{"compound": "K2SnTeO6", "space_group": "R3", "method": "HSE06", "calculated minimum direct band gap [eV]": 4.510}
{"compound": "CdHg2ZnTe4", "space_group": "P-4m2", "system": "-1% biaxial strain in the (110) plane", "method": "B1WC", "calculated minimum direct band gap [eV]": 0.667}
{"compound": "GeO2", "space_group": "I-4", "experiment": "GeO2 (rutile, P42/mnm): optical gap 5.35 eV (direct-allowed transition)", "method": "GW (G0W0@r2SCAN)", "calculated minimum direct band gap [eV]": 6.794}
{"compound": "TlVF6", "space_group": "R-3m, rhombohedral", "method": "GW (G0W0@r2SCAN)", "calculated minimum direct band gap [eV]": 6.359}
{"compound": "CdSnO3", "space_group": "C2/m", "experiment": "CdSnO3 (Pnma): optical gap 3.0 eV (at an unstated temperature)", "method": "r2SCANh+SOC", "calculated minimum direct band gap [eV]": 2.184}
{"compound": "β-SrCN2", "system": "at 8 GPa", "method": "HSE06", "calculated minimum direct band gap [eV]": 5.425}
{"compound": "In3GaSe2S2", "space_group": "R3m, rhombohedral", "system": "uniaxially strained by +1.5% along [11-20]", "method": "r2SCAN+rVV10", "calculated minimum direct band gap [eV]": 0.978}
{"compound": "Cs2AgBr", "space_group": "R3m, rhombohedral", "system": "using the Cs2AgCl cell parameters", "method": "B3PW91", "calculated minimum direct band gap [eV]": 2.849}
{"compound": "Mg7Se2Te5", "space_group": "R3m", "system": "+1.8% shear strain between [11-20] and [0001]", "method": "r2SCAN", "calculated minimum direct band gap [eV]": 2.470}
{"compound": "Cd5Se3Te2", "space_group": "Imm2, orthorhombic", "system": "using the Hg5Se3Te2 cell parameters", "experiment": "CdSe0.6Te0.4 (hexagonal, P63mc): band gap 1.55 eV (film, optical absorption)", "method": "HSE06", "calculated minimum direct band gap [eV]": 1.279}
{"compound": "Ga4C3", "space_group": "R-3m, rhombohedral", "method": "r2SCAN", "calculated minimum direct band gap [eV]": 1.474}
{"compound": "Cs2Li3At5", "space_group": "C2/m, monoclinic", "system": "+1.2% (100) biaxial strain", "method": "HISS+SOC", "calculated minimum direct band gap [eV]": 3.102}
{"compound": "MgIn2SnN4", "space_group": "I-42m, tetragonal", "method": "HSE06", "calculated minimum direct band gap [eV]": 1.340}
{"compound": "Fr6H2BrCl3", "space_group": "Cm, monoclinic", "system": "+1.5% (100) biaxial strain", "method": "HISS", "calculated minimum direct band gap [eV]": 4.017, "energy difference ΔE with respect to the unstrained lattice [meV per atom]": 0.890, "⟨σ∥⟩ (tension positive) [GPa]": 0.223}
{"compound": "AgHg2BTe4", "space_group": "I-4, tetragonal", "method": "HSE06", "calculated minimum direct band gap [eV]": 0.552, "reciprocal of the direction-averaged inverse hole effective mass [m₀]": 0.126}
{"compound": "zinc blende InP", "system": "under +1.8% shear between [001] and [110]", "experiment": "unstrained InP (zinc blende, F-43m): band gap 1.34 eV (300 K)", "method": "HSEsol", "calculated minimum direct band gap [eV]": 1.390, "energy difference ΔE with respect to the unstrained lattice [meV per atom]": 1.230, "σ_shear [GPa]": 0.873}